DFT results

| crystal | symmetry | functional | remark | result | experiment |
|---|---|---|---|---|---|
| MgGeO3 | P4mm | PBE+D3(BJ) | - | calculated electronic band gap 1.3 eV | MgGeO3 (Pbca): optical gap = 5.68 eV (polycrystal, 295 K, diffuse reflectance) |
| cubic hafnium(IV) silicate (HfSiO4) | F-43m, no. 216 | GGA-PBE | without LO-TO splitting | top zone-centre optical mode 1044 cm^-1 | HfSiO4 (I41/amd): highest zone-centre phonon = 1018 cm⁻¹ (Raman spectroscopy) |